First-principles data

According to DFT (PBEsol), ordered Mg0.5Zn0.5S0.25Se0.75 [Cm] has a volume of 23.3 Å³/atom. At the r2SCAN meta-GGA level, ordered Pt2ZnSi0.75Ge0.25 [Cm] shows a volume of 16.0 Å³/atom. According to PET-MAD-S 1.6 (machine-learned potential), Ge2Si [P2/m] has a volume of 21.9 Å³/atom. At the PET-OMat-S (machine-learned potential) level, TiTa4Mo [P-1] shows a volume of 17.6 Å³/atom. At the DFT (PBEsol) level, ordered Y2Ni4Al0.5Ga0.5Ge3 [I-42m] shows a volume of 15.5 Å³/atom. According to r2SCAN meta-GGA, CdHg4Se4Te [I-4m2] has a volume of 30.7 Å³/atom. According to r2SCAN meta-GGA, MgCu6Zn6 [P6/mmm] has a volume of 13.5 Å³/atom. At the MEAM (force field) level, Mn3Fe9Co2Ni [Cm] shows a volume of 11.7 Å³/atom. According to DFT (PBEsol), IrRhZnSn [F-43m] has a volume of 15.0 Å³/atom. At the DFT (PBEsol) level, Al7P4As3 [R3] shows a volume of 21.5 Å³/atom. At the DFT (PBEsol) level, Au8CuGe2 [C2/m] shows a volume of 17.0 Å³/atom. At the DFT (PBEsol) level, Ti8Ta4CoNi3 [I4/mmm] shows a volume of 15.0 Å³/atom. According to r2SCAN meta-GGA, Cd3Pb5Sn2Se4Te6 [C2] has a volume of 30.5 Å³/atom. At the r2SCAN meta-GGA level, NiTi [Pnma] shows a volume of 13.4 Å³/atom. Experimentally, NiTi (P21/m) has a volume of 13.68 Å³/atom (diffraction). According to PET-OMat-S (machine-learned potential), La4PtNi3 [Pmm2] has a volume of 23.5 Å³/atom. According to MACE-MPA-0 (machine-learned potential), D03 Fe3Ni has a volume of 11.8 Å³/atom.